| compound | symmetry | system | theory | remark | volume [Å³ per atom] | experimental value |
|---|---|---|---|---|---|---|
| Pt3Ni5Ge3Si5 | Cm | at 3 GPa | DFT (r2SCAN) | - | 13 | - |
| Ca4RhGa3 | Pmm2 | - | DFT (r2SCAN) | - | 25 | - |
| triclinic C8H10N14O4 | #2 | biaxial ε_∥ = +2%, (001) plane | HSE06+D3 | - | 10 | unstrained C8H10N14O4 (P-1): volume 9.96 Å³/atom (150 K, diffraction) |
| triclinic C10H12As2O8S2 | #2 | - | HSE06+D3(BJ) | doubtful: the cell isn't fully relaxed | 11 | - |
| rhombohedral NaBiTi2O6 | #146 | biaxial ε_∥ = +2.4%, (0001) plane | PBEsol+U | - | 12 | - |
| tetragonal Cs2InBr5 | #123 | - | r2SCAN+SOC | - | 42 | - |
| Pb3Mg3SSe5 | P3m1 | - | PET-OMat-S (machine-learned potential) | - | 25 | - |
| triclinic C5H10N10O2 | #2 | external pressure of 2 GPa | r2SCAN+D3(BJ)-ATM | - | 9 | C5H10N10O2 (P-1) at ambient pressure: volume 10.41 Å³/atom (100 K, diffraction) |
| TiMoReS6 | Cm | +3.6% uniaxial strain along [100] | r2SCAN+D3(BJ) | - | 18 | - |
| C12H12O4 | C2/m | at 4.5 GPa | rVV10 | - | 7 | - |
| rhombohedral Pb7Se3Te4 | #166 | ordered, space group R-3m, 43% unlike pairs | MACE-MPA-0 (machine-learned potential) | - | 33 | - |
| hexagonal TiCoGe | #189 | external pressure of 5 GPa | DFT (PBEsol) | - | 13 | - |
| C10H12N2O4 | P-1 | - | r2SCAN+D3(BJ) | - | 9 | volume 9.23 Å³/atom (294 K, diffraction) |
| tetragonal CrTa2CN2 | #139 | - | hybrid DFT (HSE06) | doubtful | 11 | - |
| tetragonal FeP | #139 | - | DFT (r2SCAN) | - | 14 | FeP (Pna21): volume 11.65 Å³/atom (diffraction) |
| trigonal ZrSeTe | #156 | biaxial ε_∥ = +2.4%, (0001) plane | rev-vdW-DF2 | - | 28 | - |
| hexagonal Ba3SrNb2O9 | #194 | biaxial ε_∥ = +1%, (0001) plane | DFT (PBEsol) | - | 17 | unstrained Ba3SrNb2O9 (P63/mmc): volume 16.33 Å³/atom (diffraction) |
| tetragonal Ca2NiO4 | #139 | opposite spins on successive (101) layers | DFT (r2SCAN) | - | 11 | - |
| tetragonal NbGe2 | #139 | biaxial ε_∥ = +1.5%, (001) plane | hybrid DFT (HSE06) | - | 16 | - |
| trigonal V4Mo3Ir2 | #164 | external pressure of 8 GPa | PET-OMat-S (machine-learned potential) | - | 14 | - |
| tetragonal Ni3Mo2Al | #123 | - | DFT (PBEsol) | - | 12 | - |
| rhombohedral ordered Ga0.2Al0.8P0.8As0.2 | #160 | - | DFT (PBEsol) | - | 21 | - |
| trigonal PbCd2SeTe2 | #156 | external pressure of 0.5 GPa | PET-OMAD-S (machine-learned potential) | - | 35 | - |
| orthorhombic Cu2CdGeSe2Te2 | #42 | uniaxial [100] strain of -0.8% | BEEF-vdW | - | 27 | - |